Task: estimate the r2SCAN result for Ga₉Al₇O₂₄ (space group P1).
Answer: electronic contribution to the dielectric constant from r2SCAN 3.49

Task: estimate the PBEsol result for Si: silicon with 3 B added and 4 Si removed, in charge state −1, structure 51e3ad.
Answer: net change in energy since the start -0.28 eV

Q: What does r2SCAN+rVV10 give for Ti₉Al₅N₅ (space group P3m1)?
A: The density is 4.34 g cm⁻³, the E_compound − E_competing phases is 35 meV/atom, the cohesive energy per atom is 5.89 eV/atom and the electronic DOS g(EF) is 0.46 per eV per atom.

Task: estimate the PBEsol result for SmFe₂B₂ (space group Fddd).
Answer: average volume per atom 12 A^3/atom

Task: estimate the r2SCAN result for Zr₃Ni (space group Cmcm) (no spin).
Answer: formation enthalpy -0.1 eV/atom

Measurements on BaCuN (C2/c) find a volume of 20.67 Å³/atom (diffraction).
Task: estimate the r2SCAN+rVV10 result for BaCuN (space group I4/mmm).
Answer: average volume per atom 20 A^3/atom

Task: estimate the r2SCAN+rVV10 result for PbMo6Se8 (space group R-3).
Answer: magnetic moment 0.0 μB/atom

Q: What does r2SCAN give for Li₄MoO₅ (space group P1̄)?
A: The density is 3.85 g cm⁻³, the E_compound − E_competing phases is 11 meV/atom and the cohesive energy per atom is 4.90 eV/atom.